First-principles data

InZn₂Rh₃ (P4/mmm, No. 123) was studied in PBEsol, where its resistivity ρ at 300 K equals 4.3 micro-ohm cm.

Within PBEsol, Zr₂CTe (P6₃/mmc, No. 194) is found to have a resistivity ρ at 300 K of 14.9 micro-ohm cm.

When RuO2 (P42/mnm) is measured, the resistivity is 35.2 μΩ cm (295 K). rutile-type ruthenium dioxide was studied in PBEsol, where its resistivity ρ at 300 K equals 39.2 micro-ohm cm.

Within PBEsol, MoHfSi (Ima2, No. 46) is found to have a resistivity ρ at 300 K of 48.3 micro-ohm cm.

Within r2SCAN, W₃Nb (P4₂/mmc, No. 131) is found to have a resistivity ρ at 300 K of 31.1 micro-ohm cm.

Within PBEsol, Mo₇Ti (Im-3m, No. 229) is found to have a resistivity ρ at 300 K of 5.3 micro-ohm cm.

Within r2SCAN, TaYB₄ (P6/mmm, No. 191) is found to have a resistivity ρ at 300 K of 8.2 micro-ohm cm.

Within PBEsol, AlCo₂Ge₂ (P-3m1, No. 164) is found to have a resistivity ρ at 300 K of 11.7 micro-ohm cm.

Within r2SCAN, Ti₂ZrNbN₄ (Pmm2, No. 25) (on the lattice of HfZrTi2N4) is found to have a resistivity ρ at 300 K of 34.6 micro-ohm cm.

Within r2SCAN, SrRuCoAs2 (I-4m2) is found to have a resistivity ρ at 300 K of 40.1 micro-ohm cm.

Within r2SCAN, Ga₄V₂Ti (I4/mmm, No. 139) (remark: doubtful) is found to have a resistivity ρ at 300 K of 40.2 micro-ohm cm.

Zr₆Si₂Al (P-62m, No. 189) was studied in r2SCAN, where its resistivity ρ at 300 K equals 101.7 micro-ohm cm.

Within PBEsol, Au₃Pt (Pmm2, No. 25) is found to have a resistivity ρ at 300 K of 4.5 micro-ohm cm.

Mg6AuZn (I4/mmm) was studied in r2SCAN, where its resistivity ρ at 300 K equals 7.4 micro-ohm cm.

RhCaSiN (P4/nmm, No. 129) was studied in PBEsol, where its resistivity ρ at 300 K equals 42.7 micro-ohm cm.

MoCu4 (I4/m) was studied in PBEsol, where its resistivity ρ at 300 K equals 43.7 micro-ohm cm.

Within PBEsol, MoV (P4/nmm, No. 129) is found to have a resistivity ρ at 300 K of 6.0 micro-ohm cm.

Al₈Ta₃Y (R3m, No. 160) was studied in PBEsol, where its resistivity ρ at 300 K equals 56.5 micro-ohm cm.

Within r2SCAN, MgPd₅ (P-62m, No. 189) is found to have a resistivity ρ at 300 K of 21.4 micro-ohm cm.

Within r2SCAN, InPtRu₂ (I4/mmm, No. 139) is found to have a resistivity ρ at 300 K of 27.3 micro-ohm cm.

Al₆PdLa₂ (P-3m1, No. 164) was studied in r2SCAN, where its resistivity ρ at 300 K equals 73.4 micro-ohm cm.

LaZrC (Pmmn) was studied in r2SCAN, where its resistivity ρ at 300 K equals 59.5 micro-ohm cm.

Within PBEsol, Cu₄AgTi (F-43m, No. 216) is found to have a resistivity ρ at 300 K of 58.3 micro-ohm cm.

RhYLaGe (Amm2, No. 38) was studied in PBEsol, where its resistivity ρ at 300 K equals 121.2 micro-ohm cm.

WTiRh6 (P-6m2) was studied in r2SCAN, where its resistivity ρ at 300 K equals 13.8 micro-ohm cm.

Within PBEsol, dititanium oxide (Pnnm, No. 58) is found to have a resistivity ρ at 300 K of 28.5 micro-ohm cm.

SrBa₃ (Pm-3m, No. 221) was studied in PBEsol, where its resistivity ρ at 300 K equals 84.0 micro-ohm cm.

In₂RhIr (Pmmm, No. 47) was studied in PBEsol, where its resistivity ρ at 300 K equals 6.6 micro-ohm cm.

Within PBEsol, CuIr₂Hf (I4/mmm, No. 139) is found to have a resistivity ρ at 300 K of 23.8 micro-ohm cm.

Within r2SCAN, Zr4AgAl3 (I4/mmm) is found to have a resistivity ρ at 300 K of 47.2 micro-ohm cm.

TiHfBS (R3m, No. 160) was studied in r2SCAN, where its resistivity ρ at 300 K equals 34.8 micro-ohm cm.

In experiments on HfGe (Pnma), the resistivity is 160 μΩ cm (polycrystal, 293 K, four-probe). HfGe (Cmcm, No. 63) was studied in PBEsol, where its resistivity ρ at 300 K equals 22.4 micro-ohm cm.